[r2SCAN meta-GGA] orthorhombic GaTcSc (Imma, orthorhombic): volume per atom = 16.7 Å³ per atom
[r2SCAN meta-GGA] hexagonal MnNbSi (P-62m, hexagonal): volume per atom = 14.4 Å³ per atom; vs measured: volume 14.07 Å³/atom (diffraction)
[r2SCAN+rVV10] orthorhombic CdHg2TeS2 (Cmc21, orthorhombic): volume per atom = 28.2 Å³ per atom
[r2SCAN meta-GGA] tetragonal HgLiAsO4 (I-4, tetragonal): volume per atom = 14.7 Å³ per atom
[OFR2] A15 SnMo3: volume per atom = 16.3 Å³ per atom
[r2SCAN+rVV10] RbBiS2 (R-3m): volume per atom = 28.3 Å³ per atom
[GGA-PBEsol] Sr3CaTi4O12 (Pm): volume per atom = 11.6 Å³ per atom
[HSE06 hybrid DFT] hexagonal SrP (P-62m, hexagonal): volume per atom = 28.3 Å³ per atom; vs measured: volume 28.14 Å³/atom (diffraction)
[r2SCAN meta-GGA] Fe4Ni15Si (P4/mmm): volume per atom = 10.8 Å³ per atom
[r2SCAN meta-GGA] trigonal In2Au2Mg (P-3m1, trigonal): volume per atom = 21.2 Å³ per atom
[r2SCAN meta-GGA] monoclinic rubidium carbodiimide (Rb2CN2) (C2/m, monoclinic): volume per atom = 20.7 Å³ per atom
[r2SCAN meta-GGA] hexagonal SnFe3Si2 (P6/mmm, hexagonal): volume per atom = 14.5 Å³ per atom
[r2SCAN+U] orthorhombic FeMg2O4 (Cmmm, orthorhombic): volume per atom = 10.2 Å³ per atom
[r2SCAN meta-GGA] orthorhombic Sn5Ni6Tb3 (Immm, orthorhombic): volume per atom = 18.2 Å³ per atom
[r2SCAN meta-GGA] cubic Co5Ti3 (Im-3m, cubic): volume per atom = 12.6 Å³ per atom
[r2SCAN meta-GGA] triclinic Ca4Li2Si4O13 (P-1, triclinic): volume per atom = 12.3 Å³ per atom